Calculated properties

Q: What does PET-OMat-S (machine-learned potential) give for the (10-10) surface of Nb2C (P-3m1) (10.8 Å film)?
A: The surface energy per unit area is 2.8 J/m2.

Q: What does DFT-PBEsol give for YPdGe (F-43m)?
A: The calculated Eg is 0.0 eV.

Q: What does PET-MAD-S 1.6+D3(BJ) (machine-learned potential) give for Hf3ZrSn4S16 (P2/m)?
A: The Hill shear modulus is 28.38 GPa, the E_VRH is 70.49 GPa, the highest Γ-point phonon frequency of the simulation cell is 337.2 1/cm, the E_mix (ref. ZrSnS4 and HfSnS4, both Imma) is -0.561 meV/atom, the Poisson's ratio (Hill) is 0.242 and the longitudinal acoustic velocity (polycrystalline average) is 4.142 km/s.

Q: What does DFT-PBEsol give for a (110) slab of 3C-gallium monophosphide (9.6 Å slab)?
A: The IP is 5.3 eV.
In the lab, it shows an ionisation energy of 6.01 eV ((110) face).

Q: What does DFT-PBE give for a (11-20) slab of CuPt-ordered InAs0.5Sb0.5 (9.1 Å slab)?
A: The mean nearest-neighbour distance is 2.715 angstrom, the film thickness (nucleus to nucleus) is 7.767 angstrom and the minimum atomic pair distance r_min is 2.659 angstrom.

Q: What does DFT-PBEsol give for a (110) slab of NiCu (P4/nmm) (3.5 Å slab)?
A: The electron work function is 5.0 eV.

Task: estimate the DFT-PBE result for P_Te in 2H-molybdenum(IV) telluride (P63/mmc) (1-in-16 replacement).
Answer: calculated ε(lowest unoccupied) − ε(highest occupied) 0.000 eV

Q: What does DFT-PBEsol give for a (10-10) slab of wurtzite magnesium telluride (11.9 Å slab)?
A: The surface energy per unit area is 0.3 J/m2.

Q: What does DFT-PBEsol give for InGaAlAs3 (Pm)?
A: The volume is 24 Å^3/atom.

Task: estimate the DFT-r2SCAN result for an atomically thin sheet of MoWSeTe3 (remark: doubtful).
Answer: IP 4.6 eV

Task: estimate the DFT-r2SCAN result for V_O[0] (next to 2 Zr) in ordered Hf0.25Zr0.75O2 (I-42m) (24-site supercell, all Δμ = 0 relative to the elemental phases) (remark: doubtful: it includes the strain energy of another functional's geometry).
Answer: E_f 6.4 eV

Q: What does Stillinger-Weber (force field) give for ordered HgTe0.25Se0.75 (P-43m)?
A: The polycrystalline shear wave velocity is 1.455 km/s and the Debye temperature from elastic constants is 157.5 K.